Computed values

Task: estimate the DFT (r2SCAN) result for a neutral vacant vanadium site in TiVO<sub>3</sub> (R32, rhombohedral) (40-atom supercell).
Answer: average outward movement of the atoms coordinating the defect site 0.110 Å and max. displacement of host atoms 0.199 Å

Task: estimate the hybrid DFT (HSE06) result for Sr<sub>4</sub>Al<sub>3</sub>Ga<sub>3</sub> (Amm2, orthorhombic).
Answer: calculated band gap 0.0 eV

Task: estimate the PET-OMAD-S (machine-learned potential) result for Cd<sub>4</sub>Zn<sub>2</sub>S<sub>3</sub>Te<sub>3</sub> (Cm, monoclinic).
Answer: formation energy -0.5 eV per atom

Task: estimate the DFT (r2SCAN) result for a (0 1 0) slab of Cd<sub>3</sub>Hg<sub>2</sub>S<sub>4</sub>Te (Imm2, orthorhombic) (8.5 Å thick).
Answer: ionization potential 5.2 eV

Q: What does r2SCAN+rVV10 give for Ag<sub>2</sub>Al (C2/m, monoclinic)?
A: The calculated band gap is 0.0 eV.

Q: What does DFT (r2SCAN) give for a neutral O interstitial in NaN3 (R-3m) (32-atom cell) (remark: doubtful)?
A: The max. atomic spin moment m<sub>s</sub> is 0.570 Bohr magnetons.

Task: estimate the DFT (r2SCAN) result for a (1 0 1) slab of scheelite LuVO<sub>4</sub> (4.5 Å thick).
Answer: ionization potential 7.4 eV

Q: What does DFT-PBEsol give for a neutral vacant In site (site 1 of 7) in In<sub>7</sub>PAs<sub>4</sub>Sb<sub>2</sub> (R3m, rhombohedral) (42-atom supercell) (remark: doubtful: it relaxed to a cell whose proportions differ from the given one's by over 8%)?
A: The net spin magnetisation per cell is 0.735 Bohr magnetons and the max. atomic spin moment m<sub>s</sub> is 0.119 Bohr magnetons.

Task: estimate the SCAN0 result for Mg<sub>4</sub>ZnSTe<sub>4</sub> (P1, triclinic).
Answer: median photon energy hν for optical transitions 6.865 eV

Task: estimate the DFT (r2SCAN) result for S at the O position (site 3 of 3) in ZrSi<sub>2</sub>O<sub>6</sub> (C2/c, monoclinic) (1 in every 24 substituted).
Answer: energy of substitution 4.2 eV

Q: What does DFT (r2SCAN) give for a (0001) slab of MnPt<sub>3</sub> (P6<sub>3</sub>/mmc, hexagonal) (4.5 Å thick)?
A: The surface formation energy is 1.7 J m-2.

Q: What does DFT-PBEsol give for a neutral Pb vacancy (site 1 of 2) in LiAlPb2O6 (R3) (40-atom cell)?
A: The net spin magnetisation per cell is 4 Bohr magnetons and the max. atomic spin moment m<sub>s</sub> is 0.543 Bohr magnetons.

Q: What does MS0 give for KNa2VO4 (I-42m) (remark: doubtful)?
A: The direction-averaged hole mass m<sub>h</sub> (harmonic mean) is 4.229 m0.

Task: estimate the LAK result for Ga<sub>3</sub>Al<sub>3</sub>PAs<sub>5</sub> (Pm, monoclinic).
Answer: calculated maximum gap around the Fermi energy 2.026 eV and calculated energy gap between occupied and unoccupied states 2.026 eV

Q: What does r2SCAN+D3(BJ)-ATM give for the neutral Y self-interstitial in Y<sub>3</sub>AlO<sub>6</sub> (R-3, rhombohedral) (40-atom supercell)?
A: The net spin magnetisation per cell is 1 Bohr magnetons and the max. atomic spin moment m<sub>s</sub> is 0.079 Bohr magnetons.

Q: What does DFT-PBEsol give for vanadium at the Zn position in ZnSiO<sub>3</sub> (Ibam, orthorhombic) (1 in every 8 substituted) (remark: doubtful: the moment doesn't fit the electron count, so bands are partly filled on this k-mesh)?
A: The calculated maximum gap around the Fermi energy is 2.798 eV and the calculated energy gap between occupied and unoccupied states is 0.000 eV.

Q: What does r2SCAN+D3(BJ)-ATM give for Zr at the Sc position (site 3 of 3) in Sc<sub>3</sub>InN<sub>4</sub> (Cmmm, orthorhombic) (1 in every 12 substituted)?
A: The energy of substitution is 0.4 eV.

Task: estimate the SCAN+rVV10 result for Te at the W position in orthorhombic WO<sub>3</sub> (Pbcn, orthorhombic) (1 in every 8 substituted) (remark: doubtful: it includes the strain energy of another functional's geometry).
Answer: energy of substitution 5.2 eV

Task: estimate the DFT-PBEsol result for a (1 0 0) slab of Ba<sub>2</sub>Bi (I4/mmm, tetragonal) (7.8 Å thick).
Answer: DOS within ~0.2 eV of E<sub>F</sub> 0.855 states/eV per atom

Q: What does DFT-PBEsol give for a (1 1 0) slab of Mn<sub>5</sub>Fe<sub>2</sub>Ni<sub>3</sub> (Cmmm, orthorhombic) (6.9 Å thick) (remark: doubtful)?
A: The work function is 4.3 eV.

Q: What does mBEEF give for Co<sub>3</sub>Ni<sub>3</sub>Cu (P6<sub>3</sub>/m, hexagonal)?
A: The DOS within ~0.4 eV of E<sub>F</sub> is 0.897 states/eV per atom, the spin polarisation near the Fermi level is -67.13 % and the max. atomic spin moment m<sub>s</sub> is 1.945 Bohr magnetons.

Task: estimate the hybrid DFT (HSE06) result for a (0 1 0) slab of LiSbS (P2<sub>1</sub>/m, monoclinic) (10.9 Å thick) (remark: doubtful: the cells may differ in a second way, such as a distortion that only some of them made, so their differences needn't come from the stated change).
Answer: surface formation energy 0.5 J m-2

Q: What does MS1 give for the neutral Si self-interstitial in Mg<sub>2</sub>LaSi<sub>2</sub> (P4/mmm, tetragonal) (40-atom supercell)?
A: The DOS within ~0.4 eV of E<sub>F</sub> is 0.312 states/eV per atom.

Task: estimate the PET-OMAD-S (machine-learned potential) result for Ta<sub>4</sub>W<sub>5</sub> (I4/mmm, tetragonal) (remark: without LO-TO splitting).
Answer: maximum zone-center phonon frequency (no LO-TO splitting) 185 cm^-1

Task: estimate the PBEsol+DMFT result for Nb<sub>6</sub>WAl (Pm-3, cubic).
Answer: largest lasting magnetic moment of any d shell in the paramagnetic regime 0.050 Bohr magnetons and largest instantaneous d-electron local moment 1.736 Bohr magnetons

Task: estimate the HSE12s result for a (1 0 0) slab of Li<sub>4</sub>OBr<sub>2</sub> (I4/mmm, tetragonal) (7.8 Å thick).
Answer: ionization potential 7.0 eV

Task: estimate the hybrid DFT (HSE06) result for a (1 0 0) slab of HfTiTa<sub>2</sub>Ge<sub>2</sub> (I4mm, tetragonal) (5.7 Å thick) (remark: doubtful: it includes the strain energy of another functional's geometry).
Answer: surface formation energy 2.5 J m-2

Q: What does DFT-PBEsol give for UPtSn (P-62m, hexagonal)?
A: The magnetization M is 0.9 μ_B/atom.

Task: estimate the DFT (r2SCAN) result for Cu at the Ag position in RhCo<sub>3</sub>PtAg (Cm, monoclinic) (1 in every 6 substituted).
Answer: DOS within ~0.4 eV of E<sub>F</sub> 0.814 states/eV per atom, spin polarisation near the Fermi level -62.92 %, net spin magnetisation per cell 42.95 Bohr magnetons and max. atomic spin moment m<sub>s</sub> 2.143 Bohr magnetons

Q: What does r2SCAN+rVV10 give for the neutral N self-interstitial in Nb<sub>2</sub>MoCrN<sub>4</sub> (C2/m, monoclinic) (32-atom cell, chemical potentials of the pure elements)?
A: The defect formation enthalpy ΔH<sub>f</sub> is 2.6 eV.

As measured, H2MnOCl2 (Pnma) has a volume of 16.01 Å³/atom (298 K, diffraction).
Q: What does SevenNet-l3i5 (machine-learned potential) give for H<sub>2</sub>MnOCl<sub>2</sub> (Pnma, orthorhombic)?
A: The average volume per atom is 17 Å³/atom.

Task: estimate the HSE12s result for a (10-10) slab of Sc<sub>3</sub>PtZn<sub>3</sub>Si<sub>2</sub> (P-62m, hexagonal) (5.6 Å thick).
Answer: work function 3.5 eV